Calculations on Al2Hf5N3 [R-3m, rhombohedral] with r²SCAN+SOC yield an electronic DOS in a window of about ±0.4 eV centered on the Fermi energy of 0.311 states/eV per atom.
Calculations on titanium substituting for tantalum (Ti(Ta)) in RuNb2Ta2 [I4/mmm, tetragonal] (1 of 10 replaced) with DFT-HSE06 yield an electronic DOS in a window of about ±0.4 eV centered on the Fermi energy of 0.514 states/eV per atom.
Calculations on a neutral silver-on-palladium antisite defect (Ag(Pd)) in Ag3Pd [P63/mmc, hexagonal] (24 atoms/cell) with DFT-PBEsol yield an electronic DOS in a window of about ±0.4 eV centered on the Fermi energy of 0.263 states/eV per atom.
Calculations on a neutral boron interstitial defect (B(i)) in AlCu5Ag6 [Amm2, orthorhombic] (36 atoms/cell) with BLYP yield an electronic DOS in a window of about ±0.4 eV centered on the Fermi energy of 0.296 states/eV per atom.
Calculations on a neutral Sc vacancy in ScHfMo4 [F-43m] (24-atom cell) with r²SCAN+D3(BJ)-ATM+SOC yield an electronic DOS in a window of about ±0.4 eV centered on the Fermi energy of 0.916 states/eV per atom.
With DFT-HSE06, we obtain for InAl5N5As [P3m1] an electronic DOS in a window of about ±0.4 eV centered on the Fermi energy of 0.070 states/eV per atom.
With v2-sregTM, we obtain for a neutral nitrogen interstitial defect (N(i)) in Y4LaSe5 [R-3m, rhombohedral] (30 atoms/cell) an electronic DOS in a window of about ±0.4 eV centered on the Fermi energy of 0.442 states/eV per atom.
With DFT-HSE06, we obtain for a neutral ruthenium-on-phosphorus antisite defect (Ru(P)) in Ru3P2 [P-3m1, trigonal] (30 atoms/cell) an electronic DOS in a window of about ±0.4 eV centered on the Fermi energy of 0.391 states/eV per atom.
Calculations on TlAl23Mn12 [Amm2, orthorhombic] with DFT-r2SCAN (remark: not the ground state) yield an electronic DOS in a window of about ±0.4 eV centered on the Fermi energy of 0.453 states/eV per atom, a spin polarization near EF of -28.33 % and a maximum site-projected spin moment of 2.892 μ_B.
Calculations on Ga6IrBa [P4/mmm, tetragonal] with DFT-HSE06 yield an electronic DOS in a window of about ±0.4 eV centered on the Fermi energy of 0.328 states/eV per atom.
Calculations on a neutral tin-on-magnesium antisite defect (Sn(Mg)) (14-fold site) in SnAg2PdMg4 [R-3m, rhombohedral] (32 atoms/cell) with SG4 yield an electronic DOS in a window of about ±0.4 eV centered on the Fermi energy of 0.298 states/eV per atom.
Calculations on tin substituting for gallium (Sn(Ga)) in AlGa4Ir [I4/mcm, tetragonal] (1 of 16 replaced) with DFT-PBEsol (remark: doubtful) yield an electronic DOS in a window of about ±0.4 eV centered on the Fermi energy of 0.362 states/eV per atom.
Calculations on sodium substituting for titanium (Na(Ti)) in AgTi2 [I4/mmm, tetragonal] (1 of 18 replaced) with DFT-PBEsol yield an electronic DOS in a window of about ±0.4 eV centered on the Fermi energy of 0.799 states/eV per atom.
Calculations on Si5C [Cm] with DFT-HSE06 yield an electronic DOS in a window of about ±0.4 eV centered on the Fermi energy of 0.016 states/eV per atom.
Calculations on HfTiAl2 [P4/mmm] with rMS-RPBEl yield an electronic DOS in a window of about ±0.4 eV centered on the Fermi energy of 0.766 states/eV per atom.
With DFT-r2SCAN, we obtain for Cr3Cu2SbSe8 [R-3m, rhombohedral] an electronic DOS in a window of about ±0.4 eV centered on the Fermi energy of 0.286 states/eV per atom, a spin polarization near EF of 14.92 % and a maximum site-projected spin moment of 3.006 μ_B.
Calculations on a neutral silver-on-gold antisite defect (Ag(Au)) in Ag2Au3Sr [P6/mmm, hexagonal] (36 atoms/cell) with DFT-HSE06 yield an electronic DOS in a window of about ±0.4 eV centered on the Fermi energy of 0.338 states/eV per atom.
Calculations on Al3Cu2NiZr3 [P-62m, hexagonal] with TASK yield an electronic DOS in a window of about ±0.4 eV centered on the Fermi energy of 0.443 states/eV per atom.
With DFT-PBEsol, we obtain for a neutral missing niobium atom (v(Nb)) (site 3 of 3) in RhNb7 [R-3m, rhombohedral] (32 atoms/cell) an electronic DOS in a window of about ±0.4 eV centered on the Fermi energy of 0.937 states/eV per atom.
With DFT-PBEsol, we obtain for a neutral aluminum-on-zinc antisite defect (Al(Zn)) in AlZnCa4 [P4/mmm, tetragonal] (24 atoms/cell) an electronic DOS in a window of about ±0.4 eV centered on the Fermi energy of 0.718 states/eV per atom.
Calculations on a neutral missing iridium atom (v(Ir)) in Co3Ir3MoW [P-6m2, hexagonal] (24 atoms/cell) with DFT-PBEsol yield an electronic DOS in a window of about ±0.4 eV centered on the Fermi energy of 0.830 states/eV per atom, a spin polarization near EF of 0.26 % and a maximum site-projected spin moment of 0.608 μ_B.
Calculations on calcium substituting for hafnium (Ca(Hf)) (14-fold site) in AlHf3N [Cmcm, orthorhombic] (with 8.33% calcium) with DFT-r2SCAN yield an electronic DOS in a window of about ±0.4 eV centered on the Fermi energy of 0.466 states/eV per atom.
With DFT-r2SCAN, we obtain for Mo substituting for Cr (9-fold site) in Cr5B2P [Fmmm] (1 in 20) an electronic DOS in a window of about ±0.4 eV centered on the Fermi energy of 0.912 states/eV per atom.
With DFT-PBEsol, we obtain for zinc substituting for palladium (Zn(Pd)) (site 4 of 4) in Pd7Sc3 [P-1, triclinic] (1 of 21 replaced) an electronic DOS in a window of about ±0.4 eV centered on the Fermi energy of 0.311 states/eV per atom.
With DFT-HSE06, we obtain for nitrogen substituting for oxygen (N(O)) in Nb4SrLi3O12 [Im-3, cubic] (1 of 24 replaced) an electronic DOS in a window of about ±0.4 eV centered on the Fermi energy of 0.099 states/eV per atom.
Calculations on palladium substituting for platinum (Pd(Pt)) in PtCo6Rh [P4/mmm, tetragonal] (1 of 4 replaced) with DFT-PBEsol yield an electronic DOS in a window of about ±0.4 eV centered on the Fermi energy of 1.260 states/eV per atom, a spin polarization near EF of -44.58 %, a net μ_spin per cell of 45.06 μ_B and a maximum site-projected spin moment of 1.771 μ_B.
Calculations on InPdPtLa [R3m, rhombohedral] with HISS yield an electronic DOS in a window of about ±0.4 eV centered on the Fermi energy of 0.409 states/eV per atom.
Calculations on Sc4Ge2O [I4/mmm] with DFT-r2SCAN yield an electronic DOS in a window of about ±0.4 eV centered on the Fermi energy of 0.754 states/eV per atom.
Calculations on nickel substituting for cobalt (Ni(Co)) in Co3Ta [P63/mmc, hexagonal] (1 of 18 replaced) with DFT-r2SCAN (remark: doubtful: the average over energy may be far from the value at the Fermi level itself, and can even change the other way) yield an electronic DOS in a window of about ±0.4 eV centered on the Fermi energy of 0.861 states/eV per atom.
Calculations on GaNiIr2 [Fm-3m, cubic] with AM05 yield an electronic DOS in a window of about ±0.4 eV centered on the Fermi energy of 1.063 states/eV per atom, a spin polarization near EF of -19.02 % and a maximum site-projected spin moment of 0.707 μ_B.
In the lab, PtCo (P4/mmm) shows an ordered moment of 1.7 μB (for Co, on a powder). Calculations on fct PtCo with r²SCAN-L yield an electronic DOS in a window of about ±0.4 eV centered on the Fermi energy of 1.004 states/eV per atom, a spin polarization near EF of -60.34 % and a maximum site-projected spin moment of 1.929 μ_B.
Calculations on CaZnGe [P63/mmc] with DFT-r2SCAN yield an electronic DOS in a window of about ±0.4 eV centered on the Fermi energy of 0.233 states/eV per atom.